First-principles data

When Ag2MnTeO6 (R3) is calculated with SevenNet-0+D3(BJ) (machine-learned potential), the volume is 13.0 Å³ per atom.
We ran OFR2 on Ba3 Ca1 Ru2 S9 (P-3m1, No. 164) and found that its volume is 22.8 Å³ per atom.
We ran SevenNet-l3i5 (machine-learned potential) on alpha-cobalt (P63/mmc, No. 194) and found that its volume is 10.8 Å³ per atom. When Co (P63/mmc) is measured, the volume is 11.07 Å³/atom (diffraction).
When Ba2Pd3Bi3 (Immm) is calculated with PBEsol, the volume is 27.8 Å³ per atom.